{"formula": "rock-salt GeSe", "xc": "r2SCAN", "mean atomic volume [A^3/atom]": 22.2, "lab value": "GeSe (Pnma): volume 22.57 Å³/atom (diffraction)"}
{"formula": "orthorhombic Nb₄CN₃", "sg": "Cmmm", "xc": "PBEsol", "mean atomic volume [A^3/atom]": 10.9}
{"formula": "orthorhombic Ti-Ni-Al compound TiNiAl₂", "sg": "Pmc2₁", "case": "+2% isotropic strain within the (100) plane", "xc": "PBEsol", "mean atomic volume [A^3/atom]": 14.4}
{"formula": "trigonal ordered Al₀.₅Ga₀.₅P", "sg": "P3m1", "case": "-1% isotropic strain within the (0001) plane", "xc": "PET-MAD-S 1.6 (machine-learned potential)", "mean atomic volume [A^3/atom]": 20.1}
{"formula": "trigonal zirconium selenide ZrSe₂", "sg": "P3̄m1", "xc": "vdW-DF-cx", "mean atomic volume [A^3/atom]": 24.6}
{"formula": "orthorhombic Sn₂SbS₂I₃", "sg": "Cmcm", "xc": "rev-vdW-DF2", "mean atomic volume [A^3/atom]": 30.2}
{"formula": "Nb2O5", "sg": "Pmmn", "xc": "SevenNet-0 (machine-learned potential)", "mean atomic volume [A^3/atom]": 14.7, "lab value": "Nb2O5 (C2/c): volume 11.91 Å³/atom (diffraction)"}
{"formula": "cubic ordered CdSe₀.₅S₀.₅", "sg": "F4̄3m", "xc": "PBE", "mean atomic volume [A^3/atom]": 27.9}
{"formula": "monoclinic ordered WSe₁.₇₅Te₀.₂₅", "sg": "Pm", "case": "-0.8% isotropic strain within the (001) plane", "xc": "GFN1-xTB (tight binding)", "mean atomic volume [A^3/atom]": 18.6}
{"formula": "gamma-Ge₃N₄", "xc": "PBE", "mean atomic volume [A^3/atom]": 10.3}
{"formula": "orthorhombic ordered Cd₀.₂₅Zn₀.₇₅S₀.₅Se₀.₅", "sg": "Cmm2", "case": "+2.4% isotropic strain within the (100) plane", "xc": "PBEsol", "mean atomic volume [A^3/atom]": 22.7}
{"formula": "orthorhombic Ir-Co compound IrCo₅", "sg": "Amm2", "case": "-2% isotropic strain within the (100) plane", "xc": "PBE", "mean atomic volume [A^3/atom]": 11.3}